First-principles data

With r²SCAN, we obtain for a neutral N-site vacancy (site 4 of 4) in In3Al3B2N8 (Cmm2, #35) (32-atom cell) a computed maximum bandgap in the neighbourhood of the Fermi energy of 0.779 eV and a computed HOMO-LUMO gap of 0.486 eV.

With r2SCAN+rVV10, we obtain for Rb on the Cs site in Cs2HfBrI5 (I4mm, #107) (1 in 8) a computed maximum bandgap in the neighbourhood of the Fermi energy of 2.387 eV and a computed HOMO-LUMO gap of 2.387 eV.

Calculations on a neutral As-on-Cr antisite in CrAsTe (P213) (24-atom cell) with HSE06 yield a computed maximum bandgap in the neighbourhood of the Fermi energy of 0.303 eV, a computed HOMO-LUMO gap of 0.303 eV, a net spin magnetic moment per cell of 21 Bohr magnetons and a largest atomic spin magnetic moment of 3.266 Bohr magnetons.

Calculations on Cu2MnSiS4 (I-42m, #121) with PBEsol yield a computed maximum bandgap in the neighbourhood of the Fermi energy of 0.419 eV and a computed HOMO-LUMO gap of 0.419 eV.

With HISS, we obtain for a neutral Ge-on-Ca antisite in Ca6GeO8 (Fm-3m) (30-atom cell) a computed maximum bandgap in the neighbourhood of the Fermi energy of 3.311 eV and a computed HOMO-LUMO gap of 3.311 eV.

Experiment gives RbLaS2 (R-3m) a band gap of 3.84 eV (doped, band edge in photoluminescence excitation). With HSE06, we obtain for a neutral La-site vacancy in RbLaS2 (R-3m, #166) (28-atom cell) a computed maximum bandgap in the neighbourhood of the Fermi energy of 2.816 eV, a computed HOMO-LUMO gap of 0.467 eV, a net spin magnetic moment per cell of 3 Bohr magnetons and a largest atomic spin magnetic moment of 0.288 Bohr magnetons.

Calculations on Zn on the Ga site (site 4 of 5) in In3Ga5P7As (Pmm2, #25) (1 in 10) with r2SCAN+rVV10 yield a computed maximum bandgap in the neighbourhood of the Fermi energy of 1.175 eV and a computed HOMO-LUMO gap of 0.000 eV.

With mBJ, we obtain for Cd on the Ag site in Ag2Al2S3Se (C2, #5) (1 in 8) a computed maximum bandgap in the neighbourhood of the Fermi energy of 2.325 eV and a computed HOMO-LUMO gap of 0.000 eV.

Calculations on a neutral O-site vacancy (site 1 of 4) in SnGeSi2O8 (P2, #3) (24-atom cell) with RS-DDH yield a computed maximum bandgap in the neighbourhood of the Fermi energy of 4.551 eV and a computed HOMO-LUMO gap of 4.551 eV.

With DD-r2SCANH, we obtain for a neutral Cd-site vacancy (site 3 of 3) in MgCd3Te4 (Pm, #6) (32-atom cell) a computed maximum bandgap in the neighbourhood of the Fermi energy of 1.728 eV and a largest atomic spin magnetic moment of 0.286 Bohr magnetons.

Calculations on LiBC4N4 (P-43m, #215) with HSE06 yield a computed maximum bandgap in the neighbourhood of the Fermi energy of 8.095 eV and a computed HOMO-LUMO gap of 8.095 eV.

Calculations on Co substituting for Li (site 1 of 3) in Li7TaO6 (R3) (1 in 14) with HSE06 (remark: doubtful) yield a computed maximum bandgap in the neighbourhood of the Fermi energy of 2.542 eV.

With PBEsol, we obtain for a neutral Sc vacancy in ScMoO4F (C2/m) (28-atom cell) (remark: doubtful: the cell isn't fully relaxed) a computed maximum bandgap in the neighbourhood of the Fermi energy of 3.522 eV and a computed HOMO-LUMO gap of 0.000 eV.

Calculations on CsMg4PAs2 (P4/mmm, #123) with HSE06 yield a computed maximum bandgap in the neighbourhood of the Fermi energy of 1.867 eV and a computed HOMO-LUMO gap of 1.867 eV.

With HSE06+D3(BJ), we obtain for a neutral Hf-site vacancy (site 2 of 3) in Hf3ZrS6Se2 (P3m1, #156) (48-atom cell) a computed maximum bandgap in the neighbourhood of the Fermi energy of 1.245 eV and a computed HOMO-LUMO gap of 1.245 eV.

With HSE06, we obtain for S on the Se site in Lu2MnSe4 spinel (6.25% S) a computed maximum bandgap in the neighbourhood of the Fermi energy of 1.769 eV, a computed HOMO-LUMO gap of 1.769 eV, a net spin magnetic moment per cell of 20 Bohr magnetons and a largest atomic spin magnetic moment of 4.584 Bohr magnetons.

With HSE06, we obtain for a neutral F-site vacancy (site 1 of 2) in Cs5F4Cl (C2/m, #12) (30-atom cell) a computed maximum bandgap in the neighbourhood of the Fermi energy of 5.141 eV, a computed HOMO-LUMO gap of 0.558 eV, a net spin magnetic moment per cell of 1 Bohr magnetons and a largest atomic spin magnetic moment of 0.018 Bohr magnetons.

With PBEsol, we obtain for Zn on the Li site in KLiCu2Br4 (I222, #23) (1 in 4) a computed maximum bandgap in the neighbourhood of the Fermi energy of 1.397 eV and a computed HOMO-LUMO gap of 0.000 eV.

With r2SCAN+D3(BJ)-ATM, we obtain for MgTiF6 (R-3) a computed maximum bandgap in the neighbourhood of the Fermi energy of 5.192 eV and a computed HOMO-LUMO gap of 5.192 eV.

Calculations on InBiO4 (Cmmm, #65) with mBJ yield a computed maximum bandgap in the neighbourhood of the Fermi energy of 1.888 eV and a computed HOMO-LUMO gap of 0.685 eV.

Calculations on Ga substituting for In (site 3 of 4) in In4Al4P7As (Pm) (1 in 8) with PBEsol yield a computed maximum bandgap in the neighbourhood of the Fermi energy of 1.193 eV and a computed HOMO-LUMO gap of 1.193 eV.

With vdW-DF, we obtain for Cd4STe3 (Amm2, #38) a computed maximum bandgap in the neighbourhood of the Fermi energy of 0.379 eV and a computed HOMO-LUMO gap of 0.379 eV.

Calculations on Ba2InGaO5 (Ima2) with DSH yield a computed maximum bandgap in the neighbourhood of the Fermi energy of 4.220 eV and a computed HOMO-LUMO gap of 4.220 eV.

Calculations on Pb2Sn2S3Se (P4mm, #99) with HISS (remark: doubtful: the cells may differ in a second way, such as a distortion that only some of them made, so their differences needn't come from the stated change) yield a computed maximum bandgap in the neighbourhood of the Fermi energy of 0.297 eV.

With DD-r2SCANH, we obtain for AuI (Cmme) a computed maximum bandgap in the neighbourhood of the Fermi energy of 2.337 eV and a computed HOMO-LUMO gap of 2.337 eV.

Calculations on HgZn5Te6 (P-4m2, #115) with r²SCAN yield a computed maximum bandgap in the neighbourhood of the Fermi energy of 1.210 eV and a computed HOMO-LUMO gap of 1.210 eV.

Calculations on a neutral Pd-site vacancy in CsRbPdS2 (Imm2, #44) (35-atom cell) with r²SCAN yield a computed maximum bandgap in the neighbourhood of the Fermi energy of 0.689 eV and a computed HOMO-LUMO gap of 0.476 eV.

Calculations on Co on the Cd site in stannite-type Cu2CdSiTe4 (1 in 4) with r²SCAN yield a computed maximum bandgap in the neighbourhood of the Fermi energy of 0.308 eV and a computed HOMO-LUMO gap of 0.308 eV.

With HSE06, we obtain for AlB4P3As2 (R3m, #160) a computed maximum bandgap in the neighbourhood of the Fermi energy of 0.972 eV and a computed HOMO-LUMO gap of 0.972 eV.

Calculations on Si on the Ge site in Ag2ZnGeTe4 (I-4, #82) (1 in 4) with B1WC yield a computed maximum bandgap in the neighbourhood of the Fermi energy of 0.930 eV and a computed HOMO-LUMO gap of 0.930 eV.

With PBEsol, we obtain for the neutral Al self-interstitial in SrCaAl4O8 (Imm2, #44) (42-atom cell) a computed maximum bandgap in the neighbourhood of the Fermi energy of 2.029 eV and a computed HOMO-LUMO gap of 0.560 eV.

With HSE06, we obtain for 2H-BaNiO3 (P6_3/mmc, #194) a computed maximum bandgap in the neighbourhood of the Fermi energy of 3.342 eV and a computed HOMO-LUMO gap of 3.342 eV.